PBEsol predicts that tetragonal CaFe2S4 (space group I4_1/amd) (external pressure of 9 GPa) (remark: doubtful: the average over energy may be far from the value at the Fermi level itself, and can even change the other way) has an electronic density of states near the Fermi level (within about 0.4 eV) of 0.584 states/eV per atom.
PBEsol predicts that monoclinic Cd3S2Se (space group P2/m) ((001) in-plane biaxial strain of -2.4%) has a maximum first-shell bond length around cadmium of 2.773 Å and an εzz (z normal to the (001) plane) of 2.336 %.
r2SCAN+rVV10 predicts that Y2Bi2AsCl (space group P3m1) has an E_form of -0.84 eV atom⁻¹.
PBEsol gives tetragonal Hf2Au (space group I4/mmm) (-2.25% axial strain in the [100] direction) a cell parameter along the c axis of 11.72 Å, a density of 15.52 g/cc, a ⟨dNN⟩ of 2.945 Å, a minimum first-shell distance around Au of 2.945 Å, a maximum first-shell bond length around gold of 3.220 Å and an avg. transverse strain εT of 0.766 %. In the lab, unstrained Hf2Au (I4/mmm) shows a = 3.231, c = 11.606 Å (diffraction).
PET-MAD-S 1.6+D3(BJ) (machine-learned potential) gives monoclinic MgZn5S6 (space group Cm) (+2% axial strain in the [001] direction) a mean atomic volume of 19.9 Å³ per atom.
PET-MAD-S 1.6 (machine-learned potential) predicts that rhombohedral PbHgS2 (space group R-3m) has a mean atomic volume of 23.8 Å³ per atom.
PBEsol gives trigonal ordered Mg0.125Zn0.875O (space group P3m1) ((0001) in-plane biaxial strain of -3%) a direction-averaged hole mass mh (harmonic mean) of 0.576 m0 and a mean in-plane stress σ∥ (positive = tensile) of -6.761 GPa.
HSE03 gives tetragonal Sr2BiNbO6 (space group P4/mmm) a computed bandgap of 0.00 eV.